DFT results

ordered In₀.₂₅Sc₀.₇₅N in Imm2, constrained to the GaSc₃N₄ lattice | GGA-PBEsol | hole conductivity effective mass (directional harmonic mean) 0.517 m0 | G_Hill 51.14 GPa | VRH-averaged elastic modulus E 142.0 GPa | Voigt-Reuss-Hill Poisson ratio ν_VRH 0.388 | longitudinal sound velocity vl (polycrystalline) 7.487 km/s
ZnIn₅ in Cmmm | r²SCAN | enthalpy of formation 0.07 eV/atom
PdS6Br2 in P-1, -1% uniaxial strain along [001] | SOGGA11-X | calculated Eg^dir 4.029 eV
La₆SiPb₂ in Amm2 | r²SCAN | density 7.224 g/cm^3 | average nearest-neighbour interatomic distance 3.169 Å | lattice constant a 4.513 Å | unit cell dimension b 14.83 Å | c-axis length 8.764 Å | ⟨dNN⟩ (Si site, 8-fold coordination) 3.148 Å
Co₄PdPt in Cm, ferromagnetic | r²SCAN | volume per atom 12.5 A^3/atom
C₄H₁₀Cl₂N₁₀Zn in C2/c, +3.6% equibiaxial strain in (001) | rVV10 | volume per atom 11.3 A^3/atom; vs expt.: unstrained C4H10Cl2N10Zn (C2/c): volume = 11.06 Å³/atom (120 K, diffraction)
CdI2-type YbI₂ | r2SCAN+D3(BJ) (remark: doubtful: two programs disagree under rVV10) | electron effective mass m* 0.53 m0
CSi₇ in P4̄m2, uniaxial strain ε = +1.5% along [110] | MEAM (force field) | strain energy 1.651 meV atom⁻¹ | uniaxial stress σ (positive in tension) 2.013 GPa